Computed values

intermetallic Pt$_4$NiCuGa$_2$ (space group No. 123) by PBEsol (remark: without LO-TO splitting) -> top zone-centre optical mode 230 cm⁻¹
intermetallic Pd$_3$Co$_7$ (space group No. 12) by PET-OMat-S (machine-learned potential) -> formation energy 0.1 eV/atom
Zn$_3$CdPb$_4$As$_6$Sb$_2$ (space group No. 1) by PBEsol -> atomic volume 29 Å³/atom
InAl$_7$As$_7$P (space group No. 8), -1.5% (100) biaxial strain by PBEsol -> atomic volume 23 Å³/atom
indium bismuth sulfide In$_2$BiS (space group No. 123) by PBEsol (remark: without LO-TO splitting) -> top zone-centre optical mode 162 cm⁻¹
zirconium tungsten niobium carbide ZrW$_2$NbC$_4$ (space group No. 12), +2.4% (001) biaxial strain by r2SCAN -> electronic density of states near the Fermi level (within about 0.2 eV) 0.283 states/eV per atom, average in-plane normal stress (+ tensile, − compressive) 15.19 GPa
InAl$_3$SbAs$_3$ (space group No. 25) by MACE-MPA-0 (machine-learned potential) -> elastic Debye temperature θ$_D$ 282.4 K
CuNbO3 (space group P21/c), -1% biaxial strain in the (001) plane by evGW@r²SCAN -> theoretical E$_g$ (direct) 1.697 eV, median energy of optical transitions 5.725 eV; vs expt.: unstrained CuNbO3 (C2/m): smallest direct gap = 2.09 eV (powder, diffuse reflectance)
barium lead rhodium germanide BaPbRhGe$_2$ (space group No. 107) by LDA -> atomic volume 23 Å³/atom
Ru4Nb3C6 (space group R-3m) by r2SCAN -> electronic density of states near the Fermi level (within about 0.4 eV) 0.440 states/eV per atom
indium gallium phosphide In$_6$GaP$_7$ (space group No. 146) by r2SCAN -> m$_e$* 0.08 m_e
RbAg$_2$PS$_4$ (space group No. 121) by HSE06@PBE -> theoretical E$_g$ (direct) 2.778 eV
C$_5$H$_8$BrIN$_2$OTe (space group No. 2) by HSE06+D3(BJ) -> theoretical energy gap 2.9 eV
intermetallic Pt$_4$NiGa (space group No. 65), ferromagnetically ordered by TM -> net spin moment 0.2 μB/atom
intermetallic Pt$_2$Pd$_3$Cu (space group No. 123), uniaxial [100] strain of -0.8% by PET-OMat-S (machine-learned potential) -> energy relative to the unstrained structure 0.469 meV atom⁻¹, uniaxial tensile stress (negative in compression) -1.301 GPa
InBP$_2$ (space group No. 156), +1.5% biaxial (0001) strain at constant perpendicular cell length by PET-OMat-S (machine-learned potential) -> energy relative to the unstrained structure 3.863 meV atom⁻¹, average in-plane normal stress (+ tensile, − compressive) 2.186 GPa
Mo$_2$Ta$_2$S$_3$Te$_5$ (space group No. 156), using the Mo$_2$V$_2$S$_3$Te$_5$ cell parameters by r²SCAN+rVV10 -> electronic density of states near the Fermi level (within about 0.4 eV) 0.354 states/eV per atom, spin polarisation near the Fermi level -11.33 %, largest atomic spin magnetic moment 0.394 μ_B
rubidium titanium bromide RbTiBr$_3$ (space group No. 194), -1.6% (11-20) biaxial strain by PBEsol -> atomic volume 28 Å³/atom
barium gadolinium sulfide BaGd$_2$S$_3$ (space group No. 12) by r2SCAN -> net spin moment 0.0 μB/atom
SbN2F5 (space group Immm) by TASK -> m$_e$* 1.53 m_e
molybdenum diphosphide (MoP$_2$) (space group No. 36), +1.6% (001) biaxial strain by SevenNet-0 (machine-learned potential) -> energy relative to the unstrained structure 3.969 meV atom⁻¹, average in-plane normal stress (+ tensile, − compressive) 2.764 GPa
Hf3Al5 (space group Pmmm) by PBEsol -> electronic density of states near the Fermi level (within about 0.2 eV) 0.491 states/eV per atom
Ga2In5As2Sb5 (space group R3m), at 1 GPa by MACE-MPA-0 (machine-learned potential) -> atomic volume 32 Å³/atom
C$_9$H$_8$BrNO (space group No. 2), under an applied pressure of 2 GPa by PBEsol+D3 -> theoretical energy gap 2.7 eV